CoNi2Sn6 [Immm]
functional: PET-OMat-S (machine-learned potential)
mean atomic volume: 20 Å^3/atom

RbBSe3 [P21/c], (100)-plane biaxial strain: -0.8%
functional: r²SCAN
cell length a: 7.394 Å
unit-cell edge length b: 12.40 Å
unit-cell edge length c: 6.174 Å
D_calc: 4.036 g cm⁻³
mean nearest-neighbour distance: 2.351 Å
shortest Se nearest-neighbour distance: 2.044 Å
observed: RbBSe3 (P21/c): a = 7.279, b = 12.385, c = 6.169 Å (X-ray diffraction, on the paper's own axes)

Hf4SSe7 [P3m1], +2% biaxial strain in the (0001) plane
functional: HSE06@PBE
calculated min. direct gap: 2.207 eV

Ca2O [R-3m]
functional: PBE+D3(BJ)
density of states within about 0.2 eV of the Fermi energy: 0.388 states/eV per atom
Fermi-surface average of vF: 2.246 10⁵ m/s

HfSi [Fm-3m]
functional: PBEsol
remark: without LO-TO splitting
maximum zone-center phonon frequency (no LO-TO splitting): 351 cm-1

CaMnO3 [Pm-3m]
functional: PBEsol
total magnetic moment per atom: 0.0 Bohr magnetons per atom

WPtSe4 [P3m1]
functional: vdW-DF-cx
remark: doubtful: it includes the strain energy of another functional's geometry
formation energy from the elements: -0.3 eV per atom

TaCu [Pm-3m]
functional: vdW-DF2
mean atomic volume: 16 Å^3/atom

CdBiO2Cl [P21/m], +1% [001] uniaxial strain
functional: r2SCAN+rVV10
calculated min. direct gap: 3.456 eV

RuPdAl2 [P4/mmm]
functional: PBEsol
remark: doubtful: it includes the strain energy of another functional's geometry
formation energy from the elements: -0.8 eV per atom

Li3ScF2Cl4 [I4/mmm]
functional: r²SCAN
D_calc: 1.629 g cm⁻³
mean nearest-neighbour distance: 2.164 Å
cell length a: 8.284 Å
unit-cell edge length c: 7.293 Å
average distance from the Li site to the atoms in its nearest-neighbour shell: 2.287 Å

Ta2AsP [P-6m2], +3% uniaxial strain along [11-20]
functional: LDA (VWN)
density of states within about 0.2 eV of the Fermi energy: 0.161 states/eV per atom

Mg3PAs [Cmme], +1.2% [001] uniaxial strain
functional: PBEsol
mean atomic volume: 23 Å^3/atom

PbZnS2 [P3m1]
functional: rev-vdW-DF2
cell length a: 3.856 Å
unit-cell edge length c: 14.46 Å
D_calc: 6.007 g cm⁻³
mean nearest-neighbour distance: 2.509 Å

GaS, 2D form
functional: HSE06@PBE
ionization energy: 6.8 eV

NaMgVO4 [Cmcm], -1% [001] uniaxial strain
functional: PET-OMAD-S (machine-learned potential)
mean atomic volume: 12 Å^3/atom